{"formula": "Cd3HgZn3S7", "sg": "R3m", "xc": "r²SCAN", "remark": "without LO-TO splitting", "highest optical phonon frequency at Γ [cm^-1]": 338}
{"formula": "tetragonal AgInBr₄", "sg": "#82", "case": "at 3 GPa", "xc": "r²SCAN", "remark": "without LO-TO splitting", "highest optical phonon frequency at Γ [cm^-1]": 234}
{"formula": "monoclinic Cu₂PbSTeSe", "sg": "#4", "xc": "r²SCAN", "remark": "without LO-TO splitting", "highest optical phonon frequency at Γ [cm^-1]": 307}
{"formula": "trigonal Zr₂SnS₃Se₃", "sg": "#156", "xc": "r2SCAN+D3(BJ)", "remark": "without LO-TO splitting", "highest optical phonon frequency at Γ [cm^-1]": 346}
{"formula": "orthorhombic sulfuryl chloride", "sg": "#43", "case": "at 6 GPa", "xc": "r2SCAN+D3(BJ)", "remark": "without LO-TO splitting", "highest optical phonon frequency at Γ [cm^-1]": 1433}
{"formula": "trigonal AlPSiS", "sg": "#156", "xc": "PET-OMat-S+D3(BJ) (machine-learned potential)", "remark": "without LO-TO splitting", "highest optical phonon frequency at Γ [cm^-1]": 530}
{"formula": "MoSi2-type FeAl2", "sg": "I4/mmm", "xc": "PBEsol", "remark": "without LO-TO splitting", "highest optical phonon frequency at Γ [cm^-1]": 468}
{"formula": "orthorhombic PbMgSnSe₃", "sg": "#44", "xc": "MACE-MPA-0 (machine-learned potential)", "remark": "without LO-TO splitting", "highest optical phonon frequency at Γ [cm^-1]": 193}
{"formula": "CdI2-type silicon disulfide", "sg": "#164", "case": "+1% uniaxial strain along [11-20]", "experiment": "unstrained SiS2 (bulk chain structure of edge-sharing tetrahedra, Ibam): highest zone-centre phonon 630 cm⁻¹ (Raman)", "xc": "optB88-vdW", "remark": "without LO-TO splitting", "highest optical phonon frequency at Γ [cm^-1]": 546}
{"formula": "trigonal CrTiSi₃C₅", "sg": "#156", "xc": "PET-OMat-S (machine-learned potential)", "remark": "without LO-TO splitting", "highest optical phonon frequency at Γ [cm^-1]": 796}
{"formula": "Ga5N2As3", "sg": "R3m", "xc": "MACE-MPA-0 (machine-learned potential)", "remark": "without LO-TO splitting", "highest optical phonon frequency at Γ [cm^-1]": 555}
{"formula": "HfZrNi4", "sg": "F-43m", "xc": "PBEsol", "remark": "without LO-TO splitting", "highest optical phonon frequency at Γ [cm^-1]": 351}
{"formula": "Ag2GeS2Te", "sg": "Cmc21", "case": "+3% shear strain between [010] and [001]", "xc": "PET-MAD-S 1.6 (machine-learned potential)", "remark": "without LO-TO splitting", "highest optical phonon frequency at Γ [cm^-1]": 377}
{"formula": "monoclinic InGa₂P₂As", "sg": "#8", "xc": "r²SCAN", "remark": "without LO-TO splitting", "highest optical phonon frequency at Γ [cm^-1]": 367}
{"formula": "orthorhombic V₂B₃", "sg": "#63", "case": "+1% uniaxial strain along [100]", "xc": "PET-OMat-S (machine-learned potential)", "remark": "without LO-TO splitting", "highest optical phonon frequency at Γ [cm^-1]": 913}
{"formula": "tetragonal In₅P₂As₃", "sg": "#119", "xc": "GFN1-xTB (tight binding)", "remark": "without LO-TO splitting", "highest optical phonon frequency at Γ [cm^-1]": 340}
{"formula": "ScRhAu2", "sg": "P4/mmm", "case": "+3% uniaxial strain along [110], other dimensions held", "xc": "HSE06", "remark": "without LO-TO splitting", "highest optical phonon frequency at Γ [cm^-1]": 210}
{"formula": "rhombohedral TlGaPAs", "sg": "#160", "case": "on the lattice of InGaPAs", "xc": "PET-MAD-S 1.6 (machine-learned potential)", "remark": "without LO-TO splitting", "highest optical phonon frequency at Γ [cm^-1]": 372}
{"formula": "triclinic AuPbAsO₄", "sg": "#2", "xc": "MACE-MPA-0 (machine-learned potential)", "remark": "doubtful: it relaxed to a cell whose proportions differ from the given one's by over 8%; without LO-TO splitting", "highest optical phonon frequency at Γ [cm^-1]": 769}
{"formula": "Rb5AuO2Te", "sg": "P4/mmm", "xc": "PET-OMAD-S (machine-learned potential)", "remark": "without LO-TO splitting", "highest optical phonon frequency at Γ [cm^-1]": 584}
{"formula": "tetragonal ZrSnO₄", "sg": "#119", "case": "+2.4% biaxial strain in the (001) plane", "xc": "rigid-ion Morse (force field)", "remark": "without LO-TO splitting", "highest optical phonon frequency at Γ [cm^-1]": 787}
{"formula": "Nb5Ag", "sg": "Cmmm", "case": "-1.5% uniaxial strain along [100]", "xc": "r²SCAN", "remark": "without LO-TO splitting", "highest optical phonon frequency at Γ [cm^-1]": 230}
{"formula": "tetragonal KNa₃Pt₂H₄", "sg": "#115", "xc": "WC", "remark": "without LO-TO splitting", "highest optical phonon frequency at Γ [cm^-1]": 2020}
{"formula": "Sc4In2CN", "sg": "P-3m1", "xc": "PET-MAD-S 1.6 (machine-learned potential)", "remark": "without LO-TO splitting", "highest optical phonon frequency at Γ [cm^-1]": 535}